Simulation summary

Compound & Symmetry & System & experiment & Theory & Remark & Result \\
\hline
Nb2Ni & Fmmm & Fmmm order & - & HSE06 & - & DOS near E$_F$ (about ±0.4 eV) 0.650 states/eV per atom \\
monoclinic Cr2 O5 Sr1 & #11 & same cell size and shape as SrV$_2$O$_5$ & - & HISS & doubtful & net magnetic moment μ 0.00 Bohr magnetons per atom \\
ZrCoCu4 & F-43m & - & - & r2SCAN & doubtful & V/N 13.3 Å³ per atom \\
tetragonal Cu2 Pt1 Sc2 & #139 & uniaxially strained by -2.4% along [110] & - & optB88-vdW & - & DOS near E$_F$ (about ±0.2 eV) 0.413 states/eV per atom \\
SbOI & P4/nmm & - & - & r²SCAN+D3(BJ) & - & median optical transition energy 4.523 eV \\
HfCr3N2 & P4mm & - & - & r²SCAN+SOC & doubtful & net magnetic moment μ 0.46 Bohr magnetons per atom \\
hexagonal Ca1 Cd1 H1 P1 & #186 & - & - & PBEsol & - & V/N 18.4 Å³ per atom \\
C16H6N4O4 & P21 & at 3 GPa & - & PET-OMAD-S+D3(BJ) (machine-learned potential) & - & lowest optical-branch frequency at the BZ center (negative for an imaginary mode) 38.80 cm⁻¹ \\
SnGe & P63mc & - & - & LDA & - & DOS near E$_F$ (about ±0.2 eV) 0.043 states/eV per atom \\
MgHg3Se3Te & Amm2 & - & - & revTPSS & - & V/N 30.5 Å³ per atom \\
trigonal Ag1 Pt1 Sr6 & #147 & - & - & PET-OMat-S (machine-learned potential) & - & E$_{form}$ -0.34 eV/atom \\
orthorhombic Co1 Mo2 Ti1 & #44 & moments alternating up-down-up-down & - & r2SCAN & doubtful & relative energy vs. the run started with all spins parallel 13.44 meV per Co atom \\
monoclinic La1 Na2 S1 Sb1 Te3 & #6 & - & - & GW (G₀W₀@r²SCAN) & - & calculated band-gap energy 1.88 eV \\
monoclinic Cr1 Mo5 & #12 & - & - & MACE-MPA-0 (machine-learned potential) & - & V/N 15.1 Å³ per atom \\
cubic aluminum nitride (AlN) & #225 & - & AlN (F-43m): smallest direct gap 5.93 eV (film, spectroscopic ellipsometry) & HSE06 & - & calculated E$_g$ (direct) 7.365 eV; hole eff. mass (directional harmonic avg.) 0.558 m0 \\
orthorhombic iron disulfide & - & under uniaxial strain of +2.4% in the [010] direction, other dimensions fixed & - & HSE06 & - & calculated band-gap energy 2.21 eV \\
rhombohedral Ga1 In6 Sb7 & #146 & - & - & HSE06 & - & V/N 34.1 Å³ per atom \\
tetragonal ordered Ta$_4$CoAl$_{0.5}$Ga$_{0.5}$ & #89 & - & - & r²SCAN+rVV10+SOC & - & DOS near E$_F$ (about ±0.4 eV) 0.758 states/eV per atom \\
trigonal Be1 Pb5 S4 Te2 & #156 & - & - & r2SCAN & - & V/N 33.7 Å³ per atom \\
tetragonal Fe1 Pd12 Pt3 & #123 & - & - & EV93 & - & DOS near E$_F$ (about ±0.4 eV) 1.350 states/eV per atom; electron spin polarization in an energy window around E$_F$ -13.30 %; largest atomic spin magnetic moment 3.335 Bohr magnetons \\
TaCo3Al2 & P4/mmm & - & - & PBEsol & - & incompressibility 211 GPa \\
Sc3BiS2 & Immm & - & - & rSCAN & - & DOS near E$_F$ (about ±0.2 eV) 0.500 states/eV per atom \\
hexagonal Ga1 In1 S3 & #169 & uniaxially strained by -4.5% along [0001] & - & PET-OMat-S (machine-learned potential) & - & V/N 24.4 Å³ per atom \\
tetragonal Gd1 Ni1 O2 & #123 & - & - & PBEsol+DMFT & - & largest paramagnetic-state d-shell local moment at long times 0.727 Bohr magnetons; largest unscreened (instantaneous) d-shell local moment 1.077 Bohr magnetons; effective mass enhancement 9.066 \\
triclinic Pd3 Pt1 Se6 Te2 & #1 & - & - & r²SCAN-L & - & DOS near E$_F$ (about ±0.4 eV) 0.402 states/eV per atom \\
cubic Ni3 Ta1 & #221 & same cell size and shape as TaRh$_3$ & - & r2SCAN & - & avg. NN distance r$_{NN}$ 2.736 Å; mean bond length between the Ni site and its 12 nearest neighbours 2.736 Å \\
CdZrSi2O7 & C2 & - & - & r2SCAN & - & V/N 12.4 Å³ per atom \\
cubic Fe1 Ga1 Ni2 & #225 & two-up, two-down spin sequence & - & PBEsol & - & avg. NN distance r$_{NN}$ 2.455 Å \\
sulvanite-type copper vanadium selenide & - & P-43m starting geometry & - & MACE-MPA-0 (machine-learned potential) & - & V/N 22.5 Å³ per atom \\
rhombohedral As2 Hg4 Sr1 & #166 & uniaxially strained by -1.6% along [11-20] & - & r2SCAN & - & mean strain normal to the load axis 0.719 % \\
tetragonal Ag2 Ca1 Si2 & #139 & +2.4% isotropic strain within the (100) plane & - & PBEsol & - & V/N 19.1 Å³ per atom \\
tetragonal Hf1 Mg1 P2 Ti2 & #107 & - & - & PBEsol & - & lowest optical-branch frequency at the BZ center (negative for an imaginary mode) 114.9 cm⁻¹ \\